[r2SCAN+U] MnO5ScTh (I4mm, No. 107) (remark: the magnetic order is undecided): largest atomic magnetic moment = 3.25 Bohr magnetons, μ_0M = 0.48 T, energy of the lowest non-ferromagnetic order relative to the ferromagnetic state = 0.0 meV per magnetic atom
[r2SCAN+rVV10] SmPtGeBr7 (C2/m): density = 5.61 g/cm³, formation energy ΔE_cp relative to the most competing phases = 40 meV atom⁻¹
[DFT (r2SCAN)] GeIn2 (P-4m2, No. 115): magnetic moment = 0.00 μB/atom
[r2SCAN+rVV10] ordered Hg0.5Zn0.5SnSb2 (I-4, No. 82), (101) face: specific surface energy = 0.57 J/m²
[DFT (r2SCAN)] Al4As4CaS (Pmn21, No. 31): enthalpy of formation = -0.98 eV/atom
[r2SCAN+rVV10] ordered Mg3Sb1.5P0.5 (Ia-3, No. 206): density = 3.32 g/cm³, formation energy ΔE_cp relative to the most competing phases = 29 meV atom⁻¹, atomisation energy per atom = 2.83 eV/atom
[PBEsol+DMFT at 600 K with a fixed double counting, paramagnetic] AlMn4Ti4 (R-3, No. 148), double counting: fixed, bands: pbesol, kelvin: 600: paramagnetic DMFT band gap = 0.0 eV, effective mass enhancement from dynamical mean-field theory = 1.88, DMFT Sommerfeld coefficient per mole of formula units = 79.8 mJ/(mol K²), largest PM-state long-lived site magnetic moment along one axis calculated with DMFT = 1.33 Bohr magnetons, largest DMFT instantaneous local moment m_inst along the spin quantisation axis = 2.35 Bohr magnetons
[DFT (r2SCAN)] B4BaIr6 (P6/mmm, No. 191): magnetic moment = 0.00 μB/atom
[r2SCAN+rVV10] Hg2GeBi4 (Pm): density = 9.86 g/cm³, DOS at E_F = 0.14 per eV per atom
[DFT (r2SCAN)] Zr5B3 (Cmcm) (remark: the magnetic order is undecided): largest atomic magnetic moment = 0.09 Bohr magnetons, μ_0M = 0.05 T, magnitude of the spin polarisation P at the Fermi energy = 9 %
[DD-RSH-CAM with spin-orbit coupling] magnesium selenide (P-43m, No. 215): theoretical DD-RSH-CAM E_g(min. direct) − E_g(fundamental) = 0.00 eV
[r2SCAN+rVV10] TeSe2 (Ama2): magnetic moment = 0.00 μB/atom
[hybrid DFT (HSE06)] Bi3O7Os (P21, No. 4): theoretical E_g = 1.57 eV
[r2SCAN+rVV10] BiCrBPTe6 (P-1) (remark: the magnetic order is undecided): largest atomic magnetic moment = 3.09 Bohr magnetons
[DFT (r2SCAN)] Ni4ScSi3 (P63/mmc, No. 194): V/N = 12.2 Å3/atom
[r2SCAN+U] Cu2GeO4 (P42/mcm, No. 132): largest atomic magnetic moment = 0.67 Bohr magnetons, μ_0M = 0.00 T, energy of the lowest non-ferromagnetic order relative to the ferromagnetic state = -12 meV per magnetic atom; vs experiment: Cu2GeO4 (I41/amd): ordered moment = 0.89 μB (for Cu, 2 K, neutron powder diffraction)
[DFT (r2SCAN)] BCCr3 (Pnma, No. 62): magnetic moment = 0.00 μB/atom
[DFT (r2SCAN)] AlCo4Fe2Ge (P4/mmm, No. 123), (001) face: specific surface energy = 2.67 J/m²
[DFT (r2SCAN)] Zr3C (P63/mmc): enthalpy of formation = -0.50 eV/atom
[DFT (r2SCAN)] ordered Ba0.5Ca0.5S (P4/n, No. 85): enthalpy of formation = -2.35 eV/atom
[DFT (r2SCAN)] CrLaO6Y (Pc, No. 7): V/N = 14.0 Å3/atom
[DFT (r2SCAN)] GaLaMo (Pmmn, No. 59): enthalpy of formation = -0.39 eV/atom
[DFT (r2SCAN)] AlCCrMn (Pmma, No. 51): enthalpy of formation = -0.15 eV/atom
[r2SCAN+rVV10] InNbF8 (P4/mmm): magnetic moment = 0.00 μB/atom